hexagonal Li6AsP (#187) was studied in r2SCAN meta-GGA, where its cell volume per atom equals 15.2 Å³/atom.
Within PET-OMat-S (machine-learned potential), rhombohedral Cd5S2Se3 (#160) (-0.5% biaxial strain parallel to (0001)) is found to have a cell volume per atom of 28.2 Å³/atom.
monoclinic Zn2CdMgBa2Se6 (#12) (-0.8% biaxial strain parallel to (010)) was studied in DFT (PBEsol), where its cell volume per atom equals 24.7 Å³/atom.
Within r2SCAN meta-GGA, rhombohedral PbGe4SSe4 (#160) is found to have a cell volume per atom of 24.3 Å³/atom.
In experiments on InAs (F-43m), the volume is 27.79 Å³/atom (diffraction). rock-salt indium monoarsenide (#225) was studied in DFT (PBEsol), where its cell volume per atom equals 22.5 Å³/atom.
Measurements on HfSi (Pnma) at ambient pressure find a volume of 16.97 Å³/atom (diffraction). FeB-type hafnium monosilicide (#62) (at 5 gigapascals) was studied in PET-OMAD-S (machine-learned potential), where its cell volume per atom equals 16.2 Å³/atom.
hexagonal SnCuHf (#187) was studied in r2SCAN meta-GGA, where its cell volume per atom equals 18.4 Å³/atom.
Within HISS, CsRbCaBrI3 (Imm2) is found to have a cell volume per atom of 47.2 Å³/atom.